First-principles data

- C14 Cr$_2$Ti (P6$_3$/mmc, #194): PBE+D3 ΔE$_f$ -0.09 eV atom⁻¹
- Bi12SiO20 (I23): revPBE mean atomic volume 17.1 Å^3/atom; vs experimental value: volume = 15.63 Å³/atom (diffraction)
- tetragonal AuHf$_2$ (I4/mmm, #139): rVV10 unit cell dimension a 3.263 angstrom, unit-cell edge length c 11.790 angstrom; vs experimental value: a = 3.231, c = 11.606 Å (X-ray powder diffraction)
- rock-salt cerium mononitride: revPBE+D3 mean atomic volume 15.6 Å^3/atom; vs experimental value: volume = 15.73 Å³/atom (diffraction)
- CsErZnSe₃ (cesium erbium zinc selenide) (Cmcm): DFT (LDA) unit cell dimension a 4.015 angstrom, lattice constant b 15.452 angstrom, unit-cell edge length c 10.579 angstrom; vs experimental value: a = 4.117, b = 15.816, c = 10.857 Å (153 K, diffraction, on the paper's own axes)
- hexagonal potassium nonahydridorhenate(VII) (K$_2$ReH$_9$) (P$\bar{6}$2m, #189): DFT-PBE unit cell dimension a 9.601 angstrom, unit-cell edge length c 5.608 angstrom; vs experimental value: a = 9.599, c = 5.549 Å (diffraction)
- orthorhombic bismuth oxide iodate (BiO(IO$_3$)) (Pca2$_1$, #29), using the r2SCAN-rVV10 relaxed structure: PBE0 computed minimum direct band gap 4.52 eV
- triclinic O$_{11}$Pb$_2$Se$_2$V$_2$ (P$\bar{1}$, #2): LAK computed VBM–CBM gap 2.73 eV; vs experimental value: O11Pb2Se2V2 (triclinic): band gap = 2.39 eV